Task: estimate the PET-OMAD-S (machine-learned potential) result for ReSnTeS₂Se (Cm) (-3% (010) biaxial strain).
Answer: volume 22.5 Å³/atom

Q: What does HSE06 give for TiMo₃W₂PtAl (Pm)?
A: The density of states within about 0.2 eV of the Fermi level is 0.635 states/eV per atom.

Task: estimate the mBEEF result for Mn4SnSb3 (P-6m2) (spins parallel).
Answer: largest spin moment on one atom 3.389 μB

Task: estimate the r²SCAN result for Au₄MnSe₄ (I4̄2m) (constrained to the Au₄MnTe₄ lattice).
Answer: calculated band gap 0.00 eV

Task: estimate the r²SCAN result for Cu₂PbSnSeTe₃ (Ama2).
Answer: density 6.148 g/cm³, mean distance to the nearest neighbour 2.619 Å, lattice constant a 8.819 Å, lattice constant b 9.332 Å, lattice constant c 12.01 Å and mean distance from the Pb site to its 4 nearest neighbours 3.072 Å

Task: estimate the HSE06 result for MnPt4Cd3 (Pmmm) (on the lattice of MnPt4Zn3).
Answer: density of states within about 0.2 eV of the Fermi level 0.165 states/eV per atom, spin polarisation near the Fermi level -7.86 % and largest spin moment on one atom 4.320 μB

Task: estimate the r²SCAN result for Ba2CdWO6 (Fm-3m) (on the lattice of Ba2ZnWO6).
Answer: Poisson's ratio (Hill average) 0.325, longitudinal speed of sound in a polycrystal 6.179 km/s, transverse speed of sound in a polycrystal 3.147 km/s and elastic Debye temperature 441.2 K

Q: What does HSE06 give for PbNb2O2F8 (P-1) (remark: doubtful: it includes the strain energy of another functional's geometry)?
A: The formation energy is -3.02 eV/atom.

Q: What does PBEsol give for Ca2AlSbO6 (Fm-3m)?
A: The Poisson's ratio (Hill average) is 0.249, the longitudinal speed of sound in a polycrystal is 8.168 km/s, the transverse speed of sound in a polycrystal is 4.725 km/s and the elastic Debye temperature is 697.3 K.

Q: What does SevenNet-l3i5 (machine-learned potential) give for Pt2NiAl3 (I-42d)?
A: The formation energy is -0.64 eV/atom.

Task: estimate the PET-OMat-S (machine-learned potential) result for Ca₃Ga₂O₆ (I4/mmm) (-2% [100] uniaxial strain).
Answer: energy relative to the unstrained cell 0.416 meV/atom and uniaxial stress, positive in tension -0.533 GPa

Task: estimate the r²SCAN result for ordered Hf₀.₅Ti₀.₅SiC₂ (P3m1).
Answer: formation energy -0.25 eV/atom

Q: What does r2SCAN+rVV10 give for C₂H₁₂Ga₂N₂ (P2₁/c)?
A: The calculated smallest direct gap is 5.165 eV.

Q: What does PBEsol give for Rh₂B (Pnnm) (external pressure of 4 GPa)?
A: The density of states within about 0.2 eV of the Fermi level is 0.857 states/eV per atom.

Q: What does r²SCAN give for Ba₂PbMoO₆ (I4/m)?
A: The hole mass (harmonic mean over directions) is 0.376 m_e.

Q: What does PBEsol give for MgCdZnSe₃ (P6₃mc) (external pressure of 3 GPa)?
A: The calculated band gap is 1.13 eV.

Q: What does r2SCAN+D3(BJ) give for Nb2W2S7Se (P3m1)?
A: The volume is 19.0 Å³/atom.

Task: estimate the PBEsol+D3(BJ) result for K₂CaPbCl₆ (Fm3̄m).
Answer: hole mass (harmonic mean over directions) 1.013 m_e

Task: estimate the evGW0@PBEsol result for TiGeSi₂O₈ (Pm).
Answer: calculated band gap 4.08 eV

Q: What does r2SCAN+D3(BJ) give for IBr3 (P-1) (at 4 GPa)?
A: The calculated smallest direct gap is 1.017 eV.

Task: estimate the r²SCAN result for dizirconium silicide (I4/mcm) (-1.2% [110] uniaxial strain).
Answer: lattice constant a 6.602 Å, lattice constant c 5.307 Å, density 6.046 g/cm³, mean distance to the nearest neighbour 2.765 Å, shortest distance from Zr to its first shell of neighbours 2.810 Å and longest distance from Zr to its first shell of neighbours 3.544 Å
Experiment gives unstrained Zr2Si (Al2Cu type, I4/mcm) a density of 6.04 g/cm³. Experiment gives unstrained Zr2Si (I4/mcm) a = 6.581, c = 5.372 Å (diffraction).

Task: estimate the HSE06 result for Ni₉ZnBi₂ (P4/mmm) (constrained to the Ni₉ZnSb₂ lattice).
Answer: calculated band gap 0.00 eV

Task: estimate the PBEsol result for RhSn (Pnma) (-2.4% (100) biaxial strain).
Answer: volume 17.9 Å³/atom
Experiment gives unstrained RhSn (P213) a volume of 16.90 Å³/atom (diffraction).

Q: What does r2SCAN+D3(BJ) give for In4Ga2Te3Se3 (P3m1) (at 8 GPa)?
A: The volume is 25.9 Å³/atom.

Task: estimate the rev-vdW-DF2 result for Bi₂AsSe₂ (C2/m) (external pressure of 8 GPa).
Answer: volume 24.1 Å³/atom

Task: estimate the HSE06 result for MnPt3O6 (Cmmm) (remark: not the ground state).
Answer: formation energy -0.86 eV/atom

Task: estimate the r2SCAN+rVV10 result for Ti₂Nb₃Ru₅ (P4/mmm).
Answer: volume 15.1 Å³/atom

Task: estimate the SCAN result for Cr₃Al₄ (I4/mmm).
Answer: formation energy -0.19 eV/atom

Task: estimate the PBEsol result for FeCo₄Ni (P6/mmm).
Answer: magnetic moment 1.61 μB/atom

Task: estimate the PBEsol result for CrZn₃ (I4/mmm).
Answer: elastic constant C13 84.04 GPa, elastic constant C33 145.3 GPa, elastic constant C44 87.98 GPa, largest spin moment on one atom 2.637 μB, Poisson's ratio (Hill average) 0.260 and longitudinal speed of sound in a polycrystal 4.956 km/s

Q: What does LDA give for Fe₂Ga₃ (P3̄m1) (remark: without LO-TO splitting)?
A: The highest zone-center phonon is 309 cm-1.

Task: estimate the LDA result for CsIrS₂ (P6₃/mmc).
Answer: hole mass (harmonic mean over directions) 0.759 m_e, shear modulus (Hill average) 46.05 GPa, Young's modulus (Hill average) 117.3 GPa, elastic constant C11 171.5 GPa and elastic constant C12 70.53 GPa